Computed values

rVV10 predicts that CuAgAl$_2$C$_2$O$_2$Cl$_8$ (space group #1) (+0.75% uniaxial strain along [010]) has a volume of 23.6 Å³/atom.

vdW-DF-cx predicts that Al$_2$B$_3$P$_4$Sb (space group #160) has a volume of 16.4 Å³/atom.

SevenNet-l3i5+D3(BJ) (machine-learned potential) gives AgGa$_4$AlTe$_8$ (space group #111) a volume of 30.3 Å³/atom.

LDA predicts that Au$_4$PdSn$_3$ (space group #25) (remark: doubtful: it relaxed to a cell whose proportions differ from the given one's by over 8%) has a volume of 20.6 Å³/atom.

HISS gives Ag$_4$O$_3$ (space group #141) a volume of 16.2 Å³/atom.

SevenNet-l3i5 (machine-learned potential) predicts that SrMgO2 (space group I41/amd) has a volume of 13.9 Å³/atom.

WC predicts that Ba$_2$SeH$_2$ (space group #139) (-1% biaxial strain in the (100) plane) has a volume of 23.0 Å³/atom.

MACE-MPA-0 (machine-learned potential) gives Ba$_2$Cu$_2$HfSe$_5$ (space group #12) a volume of 25.8 Å³/atom.

PET-OMat-S (machine-learned potential) gives Pb$_2$Fe$_2$OS$_2$F$_2$ (space group #139) (-2% biaxial strain in the (001) plane) a volume of 16.9 Å³/atom.

PBEsol gives CoRuAu$_2$ (space group #119) a volume of 14.6 Å³/atom.

When Cu2HgSnSe4 (I-42m) is measured, the volume is 24.25 Å³/atom (diffraction). HISS predicts that stannite Cu$_2$HgSnSe$_4$ has a volume of 24.5 Å³/atom.

r²SCAN gives ZnCd$_4$S$_2$Se$_3$ (space group #160) (+2% biaxial strain in the (0001) plane) a volume of 26.8 Å³/atom.

Experimentally, unstrained RuO2 (P42/mnm) has a volume of 10.45 Å³/atom (diffraction). AM05 gives RuO2 (space group P42/mnm) (+1.5% uniaxial strain along [100]) a volume of 10.3 Å³/atom.

HSE06 gives Al$_3$BP$_4$ (space group #25) a volume of 18.1 Å³/atom.

In experiments on unstrained GdScO3 (Pnma), the volume is 12.47 Å³/atom (diffraction). r²SCAN gives orthorhombic GdScO$_3$ (-3% uniaxial strain along [001]) a volume of 12.4 Å³/atom.

PET-OMat-S (machine-learned potential) gives Au$_2$GeTe$_3$ (space group #44) a volume of 31.4 Å³/atom.